PET-OMat-S (machine-learned potential) run on Ru2CaGeAs (space group I4mm) finished: GH = 57.21 GPa, Young's modulus E in the Hill approximation = 144.8 GPa, second-order elastic constant C11 = 211.0 GPa, second-order elastic constant C12 = 73.37 GPa, second-order elastic constant C13 = 59.87 GPa, second-order elastic constant C33 = 139.1 GPa
r²SCANh+SOC run on Ag2SrSiSTe3 (space group Cm) finished: mean atomic volume = 29 Å³ per atom
r2SCAN run on NaClF (space group I4/mmm) finished: ρ = 2.507 g/cm³, average nearest-neighbour interatomic distance = 2.194 Å, cell length a = 3.351 Å, lattice parameter c = 18.28 Å, avg. NN distance at the Na site (5 neighbors) = 2.353 Å
PBEsol run on MnBaGe (space group P4/nmm), at 1 GPa finished: cell length a = 3.972 Å, lattice parameter c = 9.920 Å, ρ = 5.622 g/cm³, average nearest-neighbour interatomic distance = 2.696 Å, shortest Ba nearest-neighbour distance = 3.263 Å, longest center-to-vertex distance in the Ba coordination polyhedron = 3.263 Å; vs experiment: MnBaGe (P4/nmm) at ambient pressure: a = 4.507 Å (powder, neutron diffraction at low temperature)